Computed values

CaZnAs (C2/m), (100) surface, 9.8 Å film
functional: HSE06
electron work function: 3.21 eV

D022 NbAl$_3$, tin-on-aluminum substitution (site 1 of 2), 1 out of 27
functional: r2SCAN
lattice parameter a: 3.853 Å
lattice parameter c: 8.605 Å
average distance from the impurity site to the 12 nearest atoms: 2.877 Å
change in cell volume per atom: 1.313 %

Pt$_3$AgAu (Cm)
functional: PET-OMAD-S (machine-learned potential)
K$_0$: 209 GPa

LaCuAlSi$_2$ (I$\bar{4}$m2), neutral vacancy on the aluminum sublattice, 25-atom supercell, referenced to the pure elements
functional: r2SCAN
E$_f$: 0.56 eV

Ga2TeS (P63mc), sheet, 2 layers
functional: LDA
calculated direct band gap: 0.389 eV

YPt$_2$Ge (Pnma), aluminum-on-germanium substitution, 1 out of 8
functional: r2SCAN
density of states within about 0.4 eV of the Fermi energy: 0.334 states/eV per atom

Hf$_3$Nb$_3$CoSb$_2$ (P$\bar{6}$2m)
functional: r2SCAN
average volume per atom: 19.2 Å^3/atom

TiO$_2$(B) (C2/m)
functional: DD-RSH-CAM
calculated maximum bandgap in the neighbourhood of the Fermi energy: 5.600 eV
calculated gap between the highest occupied and lowest unoccupied levels: 5.600 eV
lab value: band gap 3.0 eV (TiO2 (B), n-type)

Ag$_2$Cu$_3$In (P3m1), nickel-on-silver substitution (site 3 of 4), 1 out of 16
functional: PBEsol
lattice parameter a: 2.849 Å
lattice parameter c: 25.74 Å
average distance from the impurity site to the 12 nearest atoms: 2.746 Å
change in cell volume per atom: -0.750 %

EuZn$_2$SiGe (Cmcm)
functional: PBEsol
density of states within about 0.4 eV of the Fermi energy: 0.739 states/eV per atom
spin polarisation near the Fermi level: 61.08 %
highest zone-center phonon frequency of the computed cell: 361.8 1/cm
largest local spin magnetic moment μ$_{spin}$: 6.782 Bohr magnetons
mixing enthalpy with respect to I4/mmm EuZn$_2$Si$_2$ and I4/mmm EuZn$_2$Ge$_2$: 3.034 meV per atom

La$_4$Pd$_2$Ag$_5$ (100) surface (P2/m), 14.8 Å thick film
functional: r2SCAN
mean nearest-neighbour distance: 2.852 Å
film thickness (nucleus to nucleus): 14.25 Å
smallest interatomic separation: 2.700 Å

Ti$_4$Mo (100) surface (I4/m), 10.7 Å thick film
functional: HISS
remark: doubtful: it includes the strain energy of another functional's geometry
surface energy σ: 2.71 J/m2

FeAl (Imma)
functional: PET-OMat-S (machine-learned potential)
average volume per atom: 12.5 Å^3/atom
lab value: FeAl (Pm-3m): volume 12.32 Å³/atom (diffraction)

ScZrAuZn (P4mm), yttrium-on-zirconium substitution, 1 out of 8
functional: optPBE-vdW
density of states within about 0.4 eV of the Fermi energy: 0.873 states/eV per atom

Cu$_3$Sn (P6$_3$/mmc)
functional: HSE06
density of states within about 0.4 eV of the Fermi energy: 0.212 states/eV per atom

AgTlO$_2$ (11$\bar{2}$0) surface (R$\bar{3}$m), 5.1 Å thick film
functional: LDA
ionization energy: 5.68 eV

Al$_3$PAs$_2$ (Cmc2$_1$)
functional: r2SCAN
average volume per atom: 22.0 Å^3/atom

NbSn$_3$S$_8$ (P3m1)
functional: r2SCAN+D3(BJ)
density of states within about 0.4 eV of the Fermi energy: 0.185 states/eV per atom

Sc7CoCl12 (R-3), Ca substituting for Sc (next to 5 Cl and 1 Co), 1 in 14
functional: HSE06
lattice parameter a: 13.41 Å
lattice parameter c: 9.313 Å
average distance from the impurity site to the 6 nearest atoms: 2.786 Å
change in cell volume per atom: 2.079 %

HfZrBi (Pnma)
functional: r2SCAN
density of states within about 0.4 eV of the Fermi energy: 0.697 states/eV per atom

VTe2H (R3m)
functional: HISS
calculated direct band gap: 1.942 eV
orientationally averaged effective hole mass (harmonic average): 0.903 m₀

Y$_5$Ir$_2$Sb (I4/mcm), lanthanum-on-yttrium substitution (3-fold site), 5% La-doped
functional: v2-sregTM
density of states within about 0.4 eV of the Fermi energy: 0.875 states/eV per atom

Ta$_3$O$_7$F (010) surface (Cmmm), 16.0 Å thick film
functional: EV93
CBM depth below vacuum: 2.47 eV

CsRb3Se12 (P1)
functional: evGW@r2SCAN
calculated band-gap energy: 2.89 eV

CrPd$_9$Cu$_2$ (P4/mmm), neutral vacancy on the palladium sublattice (site 3 of 4), 48-atom simulation cell
functional: PBEsol
remark: not the ground state
density of states within about 0.4 eV of the Fermi energy: 1.130 states/eV per atom
spin polarisation near the Fermi level: 21.81 %
net magnetic moment of the simulation cell (spin only): 11.01 Bohr magnetons
largest local spin magnetic moment μ$_{spin}$: 2.736 Bohr magnetons

KFeO$_2$ (I$\bar{4}$2d), manganese-on-iron substitution, 1 out of 8
functional: evGW@r2SCAN
calculated maximum bandgap in the neighbourhood of the Fermi energy: 4.443 eV
calculated gap between the highest occupied and lowest unoccupied levels: 4.443 eV

CoNi$_5$ (110) surface (P4/mmm), 5.2 Å thick film
functional: r2SCAN
remark: doubtful: it includes the strain energy of another functional's geometry
surface energy σ: 2.55 J/m2

Hf$_4$InC$_2$Sb, (11$\bar{2}$0) slab, approximately 8 Å thick, indexed in the ordered unit cell, with P on the outermost Sb sites
functional: PBEsol
mean nearest-neighbour distance: 2.358 Å
vertical distance between the top and bottom atoms: 7.016 Å
nearest-neighbour distance from a substitution site to the rest of the slab: 2.658 Å

Sc$_4$AsTe$_3$ (100) surface (I4/mmm), 14.2 Å thick film
functional: HSEsol
electron work function: 3.21 eV

ZrSeTe (P6$_3$mc), freestanding sheet, 5L
functional: HSE06+D3(BJ)
calculated band-gap energy: 0.22 eV

Pb$_5$SnSe$_5$S (Pm)
functional: LDA
remark: doubtful: it includes the strain energy of another functional's geometry
mixing enthalpy with respect to P2/m Pb$_5$SnS$_6$ and P2/m Pb$_5$SnSe$_6$: 7.165 meV per atom

Mg$_3$Ir$_2$RhSn$_3$ (P$\bar{6}$2m), neutral magnesium on the tin site, 27-atom supercell, referenced to the pure elements
functional: r2SCAN
remark: doubtful
E$_f$: 0.22 eV